DFT results

rhombohedral MoTaC₂ in No. 166 by DFT (PBE) => density of states within about 0.2 eV of the Fermi level 0.421 states/eV per atom, mean Fermi velocity 6.030 10⁵ m/s
MoC2 in P6222 by DFT (PBE) => volume 8.8 Å³/atom
trigonal Ga₄TeSe₂S in No. 156 by PBE+D3 (remark: doubtful: it includes the strain energy of another functional's geometry) => formation energy -0.55 eV/atom
2H-SiC in No. 186, wurtzite starting geometry by r2SCAN meta-GGA (remark: doubtful: it includes the strain energy of another functional's geometry) => formation energy -0.35 eV/atom [experiment: SiC (β, cubic, F-43m): formation enthalpy -65.3 kJ/mol (298 K)]
Al4P3As in R3m, -3% uniaxial strain along [1-100] by DFT (PBE) => mean transverse strain 0.772 %
monoclinic Pt₂SSeTe₂ in No. 6, biaxially strained by -1% in the (001) plane by optB88-vdW => volume 23.0 Å³/atom
trigonal TiSSe in No. 164 by rev-vdW-DF2 => bulk modulus 40 GPa
post-perovskite IrCaO₃, biaxially strained by -0.8% in the (001) plane by DFT (PBE) => magnetic moment 0.00 μB/atom [experiment: unstrained IrCaO3 (Cmcm): saturation moment per atom 0.008 μB (polycrystal, 5 K, SQUID magnetometry)]